Computed values

| compound | space group | measured | method | remark | highest phonon wavenumber at q = 0 (without LO–TO splitting) [cm-1] |
|---|---|---|---|---|---|
| Bi2 Mo1 O6 | Aea2, #41 | Bi2 Mo1 O6 (gamma, Pca21): highest zone-centre phonon = 853 cm⁻¹ (powder, Raman) | r²SCAN+rVV10 | without LO-TO splitting | 962 |
| K2YScO4 | P2/m | - | r2SCAN | without LO-TO splitting | 532 |